SiO₂ (P1̄, no. 2) | r2SCAN+rVV10 | formation enthalpy: -3.0 eV per atom; vs experimental value: SiO2 (phase not stated): formation enthalpy = -910.9 kJ/mol (298 K)
MgSi₂C₂ (R3̄m, no. 166) | r²SCAN | formation enthalpy: -0.1 eV per atom
Ba9BiV5O24 (Cm) | r²SCAN | formation enthalpy: -2.9 eV per atom
Fe3C-type Pt₃Si | r²SCAN | formation enthalpy: -0.5 eV per atom; vs experimental value: Pt3Si (phase not stated): formation enthalpy = -210.9 kJ/mol
Hf₁₅PdO₃₂ (P1, no. 1) | r²SCAN | formation enthalpy: -3.6 eV per atom
Cd3Al7B12 (P-6m2) | r²SCAN | formation enthalpy: 0.0 eV per atom
Ir4Cu2Ga9 (P-4c2) | r²SCAN | formation enthalpy: -0.3 eV per atom
Cu2MgSiTeSe3 (Cm) | r2SCAN+rVV10 | formation enthalpy: -0.5 eV per atom
Rh₄PrB₄ (P4₂/nmc, no. 137) | r²SCAN | formation enthalpy: -0.6 eV per atom
Sr16Hf7TeO32 (Pm), no spin | PBE0 | formation enthalpy: -3.1 eV per atom
AlCl₂ (Pnna, no. 52) | r2SCAN+rVV10 | formation enthalpy: -1.4 eV per atom
Ca3FeAlSi3O12 (Ia-3) | r2SCAN+U | formation enthalpy: -3.2 eV per atom
Au₃Pd (I4/mmm, no. 139) | r²SCAN | formation enthalpy: -0.1 eV per atom; vs experimental value: Au3Pd (alloy, Fm-3m): formation enthalpy = -32 kJ/mol (298 K, direct reaction calorimetry)
TaSn₈Cr₇YAs₇O₄₈ (Cmm2, no. 35) | r2SCAN+U | formation enthalpy: -2.0 eV per atom
YBa₂₆O₂₆N (Fm3̄m, no. 225) | r2SCAN0 | formation enthalpy: -2.7 eV per atom
GaW (P4/nmm, no. 129) | r²SCAN | formation enthalpy: 0.1 eV per atom
ScSm₂Si₂ (P4/mbm, no. 127) | r²SCAN | formation enthalpy: -0.8 eV per atom
IrTaAs (Pnma, no. 62) | r²SCAN | formation enthalpy: -0.3 eV per atom
Zn2SiS4 (I-42m) | HSE | formation enthalpy: -0.9 eV per atom
Hf3Se2 (I4/mmm), no spin | r2SCAN+rVV10 | formation enthalpy: -1.1 eV per atom
SnGa₄PdPa (Pmm2, no. 25) | r²SCAN | formation enthalpy: -0.4 eV per atom
Hf₂Zn₈Mg₂₇Li₂O₄₀ (P1, no. 1) | r²SCAN | formation enthalpy: -2.6 eV per atom
Na5AlO4 (Pmmn) | r²SCAN | formation enthalpy: -2.0 eV per atom
TcSnBi₁₄As₈S₁₂ (Pm, no. 6) | r²SCAN | formation enthalpy: -0.2 eV per atom